Computed values

## W3Te in Pm-3n, constrained to the Nb3Te lattice
DFT-PBEsol results
density of states within about 0.2 eV of the Fermi level: 0.683 states/eV per atom

## TlSiP in R3m
PET-MAD-S 1.6 (machine-learned potential) results
lowest optical phonon at the zone centre (negative if imaginary): 30.11 cm⁻¹

## Cd3MgS3Se in P3m1, +2.4% isotropic strain within the (0001) plane
DFT (r2SCAN) results
strain normal to the (0001) plane: -2.266 %

## V5Mo2 in I4/mmm
HSE03 results
calculated band gap: 0.00 eV

## Ti4Mo3Pt in Pmmm
DFT-PBEsol results
phonon-limited resistivity at 300 K: 22.1 μΩ cm

## ReFePt in P3m1
DFT (LDA) results
remark: not the ground state
density of states within about 0.2 eV of the Fermi level: 1.108 states/eV per atom
mean Fermi velocity: 3.673 10⁵ m/s
largest spin moment on one atom: 0.000 μB

## Zn3PbS4 in P-43m
DFT-PBEsol results
remark: without LO-TO splitting
top optical phonon: 299 cm-1

## Sb3S2 in R-3m
DFT (LDA) results
volume: 24.5 Å³/atom

## TlLiRbSb in R3m
hybrid DFT (HSE06) results
remark: doubtful: it includes the strain energy of another functional's geometry
energy of formation: -0.44 eV/atom

## body-centered cubic Nb, +2% isotropic strain within the (001) plane
DFT (r2SCAN) results
density of states within about 0.2 eV of the Fermi level: 1.509 states/eV per atom
mean Fermi velocity: 5.516 10⁵ m/s
Drude plasma energy (mean over directions): 9.046 eV
Drude plasma energy (in the basal plane): 8.910 eV
Drude plasma energy (along c): 9.313 eV
resistivity times mean free path, ρλ (mean over directions): 4.038 10⁻¹⁶ Ω m²
measured: unstrained Nb (Im-3m): plasma energy = 7.21 eV (from infrared Drude fit, optical), plasma energy = 7.91 eV (from infrared Drude fit, optical), product of resistivity and mean free path = 3.7 10⁻¹⁶ Ω m² (the empirical constant of Goodman and Kuhn)

## tetragonal zircon VBiO4 in I41/amd, -0.8% isotropic strain within the (001) plane
DFT (r2SCAN) results
static permittivity: 43.1
measured: unstrained VBiO4 (C2/c): static permittivity = 68 (ceramic, microwave frequency)

## TaWTe4 in R3m
r2SCAN+rVV10 results
volume: 26.5 Å³/atom

## Cu2SrBaS2F2 in P4mm
r2SCAN+D4 results
static permittivity: 12.5

## SrAs2 in P21/m
PET-OMat-S (machine-learned potential) results
lowest optical phonon at the zone centre (negative if imaginary): 60.08 cm⁻¹

## ZrS2 in C2/m
HSE06+D3(BJ) results
volume: 21.6 Å³/atom

## Al2InP3 in I-4m2
DFT (r2SCAN) results
volume: 22.1 Å³/atom

## AlAgMoTi in Pmmm
DFT (r2SCAN) results
density: 7.399 g/cm³
mean distance to the nearest neighbour: 2.664 Å
lattice constant a: 3.372 Å
lattice constant b: 4.126 Å
lattice constant c: 4.496 Å
mean distance from the Ag site to its 12 nearest neighbours: 2.842 Å

## Nb4B2SnO in P-6m2
MACE-MPA-0 (machine-learned potential) results
energy of formation: -0.72 eV/atom

## enargite Cu3AsS4, +1% (100) biaxial strain, out-of-plane dimension fixed
HSE12s results
calculated smallest direct gap: 1.645 eV
energy relative to the unstrained cell: 1.883 meV/atom
mean in-plane stress, positive in tension: 1.589 GPa
measured: unstrained Cu3AsS4 (Pmn21): smallest direct gap = 1.44 eV (optical and photocurrent spectra)

## GaCu8 in I4/mmm
DFT (r2SCAN) results
remark: without LO-TO splitting
top optical phonon: 222 cm-1

## CdSrCs2Cl6 in Fm-3m, -0.8% isotropic strain within the (110) plane
r2SCAN+D4 results
static permittivity: 9.9

## Pb3HgS3Se in Pmmm
PET-OMAD-S (machine-learned potential) results
energy of formation: -0.40 eV/atom

## ZrBa2GeO6 in Fm-3m, constrained to the Ba2ZrSnO6 lattice
hybrid DFT (HSE06) results
calculated smallest direct gap: 4.557 eV

## AgCNS in R3m, uniaxial strain ∥ [1-100]: +1%
DFT (r2SCAN) results
energy relative to the unstrained cell: 0.056 meV/atom
uniaxial stress, positive in tension: 0.080 GPa